According to r²SCAN+rVV10, Cs<sub>2</sub>VSb<sub>2</sub> (#72) has a volumetric mass density of 4.40 g/cc, an energy relative to competing phases of 77 meV/atom and an E<sub>coh</sub> of 2.88 eV per atom.

At the DFT-PBE level, YAu6In (P4/mmm) shows a ΔH<sub>f</sub> of -0.4 eV per atom.

According to DFT-PBE, trigonal Cs<sub>3</sub>Bi<sub>2</sub>Cl<sub>9</sub> has a ΔH<sub>f</sub> of -1.5 eV per atom.

According to rev-vdW-DF2, PbBiO2F (P3m1) has a cell volume per atom of 17 Å^3/atom.

At the DFT-r2SCAN level, LT-LiCoO2 shows a volumetric mass density of 5.14 g/cc, an energy relative to competing phases of -52 meV/atom and an E<sub>coh</sub> of 4.75 eV per atom. Measurements on LiCoO2 (R-3m) find a density of 5010 kg/m³ (298 K).

At the r²SCAN+rVV10 level, Ag<sub>2</sub>TeCl<sub>6</sub> (#162) shows a volumetric mass density of 4.16 g/cc, an energy relative to competing phases of 21 meV/atom and an E<sub>coh</sub> of 2.58 eV per atom.

At the DFT-r2SCAN level, SnBr2 (C2/c) shows a theoretical band gap E<sub>g</sub> of 3.0 eV. As measured, SnBr2 (Pnma) has a band gap of 3.4 eV (powder, 300 K, diffuse reflectance).

At the r²SCAN+rVV10 level, PdAu<sub>2</sub>I<sub>2</sub>Cl<sub>2</sub> (#2) shows a net magnetization of 0.0 μB/atom.